Computed values

In2Al2STe3 in P3m1, on the lattice of In2Ga2STe3 by rev-vdW-DF2 → calculated minimum direct band gap 0.339 eV
Sb2Te3 in P-3m1, +1% [1-100] uniaxial strain by GW (G₀W₀@r2SCAN) → calculated minimum direct band gap 0.603 eV
orthorhombic antiperovskite Ca3OSi in Pnma, -2.25% [100] uniaxial strain by PBE0 → calculated minimum direct band gap 1.159 eV; vs experiment: unstrained Ca3OSi (Pnma): band gap 0.87 eV (powder, diffuse reflectance)
moganite (O2Si), strained +4.5% in shear between [010] and [001] by DFT (PBEsol) → calculated minimum direct band gap 5.872 eV; vs experiment: unstrained O2Si (P42/mnm): optical gap 8.75 eV (single crystal, 290 K, optical absorption threshold)
Mg2AgAlSe4 in I-42m by HSE06 hybrid DFT → calculated minimum direct band gap 2.925 eV, hole effective mass (harmonic mean over directions) 1.510 mₑ
AlCsF6Hg in P312 by r2SCAN meta-GGA → calculated minimum direct band gap 3.830 eV
Si5Sn in R32, keeping the GeSi5 lattice by WC (remark: doubtful: the gap is so narrow that the bands may be crossed or inverted) → calculated minimum direct band gap 0.786 eV
HITeZr in R3m by HSE06+D3(BJ) → calculated minimum direct band gap 2.434 eV, hole effective mass (harmonic mean over directions) 0.539 mₑ
brownmillerite Al2Ca2O5, at a pressure of 2 GPa by PBEsol0 → calculated minimum direct band gap 5.999 eV
AlCu4Ga3O8 in P1 by r2SCAN+rVV10 → calculated minimum direct band gap 0.343 eV
CdPb4Se3Te2 in Cm by HSE06 hybrid DFT → calculated minimum direct band gap 1.310 eV
SnGeS2Se2 in Cm, +1% biaxial strain in the (100) plane by rev-vdW-DF2 → calculated minimum direct band gap 0.440 eV
CCa2 in Fm-3m by r2SCAN meta-GGA → calculated minimum direct band gap 0.413 eV
rutile F2Mg, -3% biaxial (001) strain at constant perpendicular cell length by HSE06@PBE → calculated minimum direct band gap 9.841 eV; vs experiment: unstrained F2Mg (P42/mnm): band gap 12.2 eV
stannite Cu2CdSnSe4 in I-42m by PBEsol0 → calculated minimum direct band gap 1.134 eV; vs experiment: band gap 0.94 eV (stannite, 300 K, direct, average or recommended value)
AtBa2NaO6 in Fm-3m, -3.6% [001] uniaxial strain by DSH → calculated minimum direct band gap 4.495 eV
AgLiWO4 in I-4 by PBE0 → calculated minimum direct band gap 5.739 eV
C8H26Al2N4 in P-1 by revM06 → calculated minimum direct band gap 6.786 eV
AlCuIn4Te8 in P-42m, keeping the CuGa4AlTe8 lattice by HSE06 hybrid DFT → calculated minimum direct band gap 0.491 eV
MgMoO6Te in P2_12_12, (001) biaxial strain, ε = +1% by DD-r2SCANH → calculated minimum direct band gap 4.975 eV
Al3InSTe5 in Cm by DD-r2SCANH → calculated minimum direct band gap 1.790 eV
C2LiSe2 in C2/m by DFT (PBEsol) (remark: doubtful: the gap is so narrow that the bands may be crossed or inverted) → calculated minimum direct band gap 0.797 eV
Cl4I2K2Te in I4/m by sX-LDA → calculated minimum direct band gap 2.554 eV
C18H12F4 in P-1 by r2SCAN+D3(BJ) → calculated minimum direct band gap 1.597 eV